Simulation summary

We ran DFT-PBE on SnMgSSe in R3m and found that its density is 4.557 g/cm³, its mean distance to the nearest neighbour is 2.771 Å, its lattice constant a is 4.004 Å, its lattice constant c is 20.00 Å and its mean distance from the Sn site to its 6 nearest neighbours is 2.976 Å.

We ran PBE+D3 on Zn3SeTe2 in Cmc2_1 (remark: without LO-TO splitting) and found that its highest zone-center phonon is 225 cm⁻¹.

When Mo2NbW in P2/m is calculated with PET-OMAD-S (machine-learned potential), the formation energy is -0.05 eV per atom.

When ReSSe in R3m is calculated with optB88-vdW (remark: without LO-TO splitting), the highest zone-center phonon is 351 cm⁻¹.

When Al4PAs2Sb in Pm ((010) biaxial strain, ε_∥ = -2.25%, ε_⊥ = 0) is calculated with PET-OMAD-S (machine-learned potential), the lowest optical phonon at the zone centre (negative if imaginary) is 47.51 cm⁻¹.

When InAu2Ca in Fm-3m (using the YAu2In cell parameters) is calculated with DFT-PBE, the lowest optical phonon at the zone centre (negative if imaginary) is 57.94 cm⁻¹.

Experiment gives unstrained SrLaGaO4 (tetragonal, I4/mmm) an electronic permittivity of 4.54 (along a, infrared reflectance). Experiment gives unstrained SrLaGaO4 (alloy, I4/mmm) a refractive index of 2.053 (along c, ellipsometry at 488 nm). We ran DFT-PBEsol on strontium lanthanum gallate (SrLaGaO4) in I4mm (under uniaxial strain of +2% in the [110] direction) and found that its lowest optical phonon at the zone centre (negative if imaginary) is 79.96 cm⁻¹, its mean electronic relative permittivity is 4.528 and its long-wavelength refractive index (mean over directions) is 2.128.

When AgLaO3 in Pm-3m (under an applied pressure of 10 GPa) is calculated with DFT-PBE, the volume is 13.1 Å³ per atom.

When Al2NP in P3m1 (biaxial ε_∥ = +2%, (0001) plane) is calculated with PBEsol+D3(BJ) (remark: without LO-TO splitting), the highest zone-center phonon is 648 cm⁻¹.

When Hg3S2Se in Imm2 is calculated with r2SCAN+D3(BJ), the formation energy is -0.26 eV per atom.

When Cr3ErB3C in Cmcm is calculated with DFT-PBE, the lattice constant a is 2.967 Å, the lattice constant b is 11.41 Å and the lattice constant c is 9.458 Å.

When B2 ZnTi (starting from the CsCl-type structure) is calculated with MACE-MPA-0 (machine-learned potential), the bulk modulus is 107 GPa.

We ran DFT-PBEsol on SnSi7 in R3m ((0001) biaxial strain, ε_∥ = +2%, ε_⊥ = 0) (remark: doubtful: the gap is so narrow that the bands may be crossed or inverted) and found that its computed smallest direct gap is 0.168 eV.

When an isolated sheet of Ga2SeS is calculated with revPBE (remark: doubtful), the electron affinity is 3.85 eV.

We ran EAM (force field) on Ni5Pt2Fe in P4/mmm ((001) biaxial strain, ε_∥ = +1.5%, ε_⊥ = 0) and found that its energy relative to the unstrained cell is 6.528 meV/atom and its mean in-plane stress, positive in tension is 5.832 GPa.

We ran SevenNet-0+D3(BJ) (machine-learned potential) on In2GeSiO7 in Cm (remark: without LO-TO splitting) and found that its highest zone-center phonon is 1047 cm⁻¹.

When Na2TaNbAs4 in C2/m is calculated with PET-OMat-S (machine-learned potential) (remark: doubtful: it relaxed to a cell whose proportions differ from the given one's by over 8%), the bulk modulus is 45 GPa.

We ran DFT-PBE on Li6CTe in P-6m2 and found that its volume is 15.6 Å³ per atom.

We ran revPBE on magnesium tin nitride (MgSnN2) in P3m1 (remark: without LO-TO splitting) and found that its highest zone-center phonon is 627 cm⁻¹.

We ran DFT (r2SCAN) on ZrNb5N6 in R32 (+1.5% biaxial strain in the (10-10) plane) (remark: doubtful: the average over energy may be far from the value at the Fermi level itself, and can even change the other way) and found that its density of states within about 0.4 eV of the Fermi level is 0.276 states/eV per atom.

When wurtzite gallium arsenide in P6_3mc (under uniaxial strain of -0.75% in the [11-20] direction) is calculated with DFT (r2SCAN), the lowest optical phonon at the zone centre (negative if imaginary) is 59.97 cm⁻¹.

When Sc2O2Se in I4/mmm (under an applied pressure of 15 GPa) is calculated with GW (G0W0 from PBE), the computed smallest direct gap is 3.604 eV.

We ran EAM (force field) on Al3TiCo4 in Im-3m (remark: without LO-TO splitting) and found that its highest zone-center phonon is 339 cm⁻¹.

We ran DFT (LDA) on SnGeO2 in Cm and found that its computed smallest direct gap is 1.783 eV.

We ran DFT-PBEsol on In3Mg in Pm-3m and found that its volume is 23.6 Å³ per atom.

When SnGeC14 in P-4m2 (+1% biaxial strain in the (001) plane) is calculated with GFN1-xTB (tight binding), the energy relative to the unstrained cell is 2.946 meV/atom and the mean in-plane stress, positive in tension is 6.405 GPa.

We ran DFT-PBEsol on an isolated sheet of TaLuS2Se2 (in-plane strain: +1%, biaxial) and found that its mean distance to the nearest neighbour is 2.516 Å, its height between the outermost atoms is 3.024 Å, its shortest distance from Se to its first shell of neighbours is 2.569 Å and its longest distance from Se to its first shell of neighbours is 2.779 Å.

We ran PBEsol+U on In2Cu3ScO6 in C2/m (under uniaxial strain of +1% in the [010] direction) and found that its computed band gap is 1.00 eV.

When PbBi2NiO6 in R3 is calculated with PBEsol0, the largest spin moment on one atom is 1.695 μB.

When Sc2YN3 in P-3m1 is calculated with DFT-PBE, the formation energy is -1.81 eV per atom.

When SiGe in P-3m1 (under uniaxial strain of -3% in the [0001] direction) is calculated with DFT (LDA), the energy relative to the unstrained cell is 11.00 meV/atom and the uniaxial stress, positive in tension is -5.792 GPa.

When Zr2SeTe3 in P3m1 is calculated with DFT-PBEsol (remark: doubtful: it includes the strain energy of another functional's geometry), the formation energy is -0.88 eV per atom.